DFT results

ordered InP0.5As0.25Sb0.25(010) surface (Cm), 6.4-Å-thick slab by PBE => electron affinity 4.42 eV
FeBiSc2O6 (R3), neutral Fe vacancy, 40-atom host supercell by SCAN => total spin magnetic moment of the cell 14 μB, maximum local spin moment 3.997 μB
Al2PAs (R3m), neutral H interstitial, 28-atom cell by PBEsol => maximum host-atom displacement 0.864 Å
BaSrF4 (Pmn21), neutral Sr vacancy, 24-atom cell by PBE => mean radial displacement of the defect's first coordination shell (positive outward) 0.244 Å, maximum host-atom displacement 0.498 Å
AlGaSe3(010) surface (Cc), 13.7-Å-thick slab by PBE => surface formation energy 0.34 J m-2
GaTe, neutral Ga-on-Te antisite in a sheet, 36-atom cell, Te-rich by PBEsol => ΔEf 2.78 eV
α-quartz SiO2 (P3121), (0001) surface, 9.2 Å film by PBE+D3 => calculated min. direct gap 3.793 eV [measured: bulk SiO2 (P42/mnm): optical gap 8.75 eV (single crystal, 290 K, optical absorption threshold)]
Pb2ZrHfO6 (I4/m) by PBE (remark: doubtful: it includes the strain energy of another functional's geometry) => E_f -2.53 eV per atom
SnSiO4 (Cmmm), (010) surface, 9.6 Å film by rigid-ion Morse (force field) => surface formation energy 2.02 J m-2
ordered In0.5Ga0.5Se (C2/m) by HSE06@PBE => calculated band gap 1.27 eV
MgHgZnTe3 (Imm2), (100) surface, 8.9 Å film by HSE06@PBE => electron affinity 3.59 eV
In2Ag9Au (P4/mmm), neutral Ag vacancy (site 1 of 4), 24-atom supercell, elemental reference states by PET-MAD-S 1.6 (machine-learned potential) => ΔEf 0.66 eV